First-principles data

* Pb on an AlGaAs2 (001) substrate: r2SCAN interface energy 0.59 J/m²
* SnZnAs2 (space group I-42d): dielectric-dependent hybrid r2SCAN computed band gap with spin-orbit coupling 0.65 eV; vs expt.: band gap 0.59 eV (single crystal)